First-principles data

Formula, Symmetry, Case, Method, Remark, Computed band gap Eg [eV], experimental value
tetragonal Pt5NiAg4, P4/mmm, on the lattice of Pt5NiZn4, GGA-PBEsol, -, 0.00, -
rhombohedral Mg4RhPd2Ag, R-3m, +3% biaxial strain in the (11-20) plane, HSE03, -, 0.00, -
monoclinic PtPd3Ge4, Pm, +1.12% shear strain between [100] and [010], DFT-LDA, -, 0.00, -
tetragonal UBiTe, P4/nmm, +3% biaxial strain in the (001) plane, HSE, -, 0.00, -
anatase TiO2, -, +2% biaxial strain in the (001) plane, B3LYP, -, 3.78, "unstrained TiO2 (anatase, I41/amd): band gap = 3.14 eV (powder, single-beam photoacoustic spectroscopy)"
InAl2P2As, Imm2, -, GGA-PBEsol, -, 1.26, -
tetragonal CaPdAgSi2, I-4m2, -, GGA-PBEsol, -, 0.00, -
cubic NiRhPdGa, F-43m, "+2% biaxial strain in the (001) plane, other dimensions held", PBEsol+DMFT, -, 0.00, -
triclinic NaC9H7O7, P-1, -0.5% uniaxial strain along [001], HSE, -, 4.36, -
Ba2IrN6, Fm-3m, -, DFT-LDA, -, 0.00, -
rhombohedral NiSnCl6, R-3, -, optB88-vdW, -, 0.78, -
tetragonal Co2Al3, I4/mmm, at 3 GPa, PBEsol+SOC, -, 0.00, -
orthorhombic CrAs2, Pnnm, spins parallel, vdW-DF-cx, -, 0.00, -
orthorhombic MoPt2, Immm, at 4 GPa, TM, -, 0.00, -
tetragonal CdIn2O4, P-42m, -, HSE, -, 2.17, -
orthorhombic LiCN, Pnma, -, HSE, -, 7.41, -
P, Immm, at 4 GPa, HSE06+D3(BJ), -, 0.00, "P (black phosphorus (orthorhombic), Cmce) at ambient pressure: band gap = 0.33 eV (4.4 K, scanning tunneling spectroscopy)"
orthorhombic CsPbBr3, Amm2, -, HSE06@PBE, -, 2.24, -
HfPd2In, P4/mmm, "+1.6% biaxial strain in the (001) plane, other dimensions held", HSEsol+SOC, -, 0.00, "unstrained HfPd2In (Heusler, Fm-3m): band gap = 0 eV (a metal, no gap)"
α-PbO, P4/nmm, -2% uniaxial strain along [100], MN15, -, 3.39, "unstrained PbO (litharge (α, tetragonal), P4/nmm): band gap = 1.9 eV"
orthorhombic ordered Hg0.25Zn0.75S0.5Se0.5, Pmm2, -, HSE, -, 1.64, -
tetragonal CaTiO3, I4/mcm, -, HSE, -, 3.82, CaTiO3 (perovskite): band gap = 3.5 eV (approximate value)
η-AuSn4, Ccce, +3% uniaxial strain along [010], mBEEF, -, 0.00, -
rhombohedral AgNbN2, R-3m, -, HSE, -, 1.66, -
hexagonal Zr4N2SbS, P-6m2, -, HISS, -, 0.00, -
orthorhombic GaSF, Amm2, -, SCAN+rVV10, -, 2.56, -
orthorhombic V2MoO8, Cmm2, -, DD-r²SCANH, -, 2.27, -
monoclinic Ge6Se5Te, C2/m, -, r²SCANh, -, 0.47, -
triclinic C15H10Te2, P-1, -, DFT-LDA, -, 0.35, -
monoclinic FeCd2SeTe2, C2/m, -, HSE, -, 0.00, -
hexagonal WMo2Se6, P-6m2, +1.5% biaxial strain in the (0001) plane, GFN1-xTB (tight binding), doubtful: it relaxed to a cell whose proportions differ from the given one's by over 8%, 0.79, -
tetragonal ordered Cd0.25Zn0.75S, I-42m, -, HSE, -, 2.92, "Cd0.25Zn0.75S (alloy, P63mc): band gap = 3.2 eV (film, optical absorption)"